DFT results

Calculations on orthorhombic cobalt orthovanadate with r²SCAN yield a cell volume per atom of 11 Å³/atom. In the lab, it shows a volume of 11.07 Å³/atom (diffraction).
Calculations on the (11-23) surface of Ca4CdSe5 (calcium cadmium selenide) (R3m, no. 160) with r²SCAN yield a surface energy σ of 0.5 J/m^2.
With G0W0 with spin-orbit coupling, we obtain for Ra4Zr3TiO12 (radium zirconium titanium oxide) (P4/mmm, no. 123) a calculated Eg of 3.4 eV.
Calculations on the Nd-Mg compound Nd2Mg (Cmcm, no. 63) with r²SCAN yield an incompressibility of 37 GPa.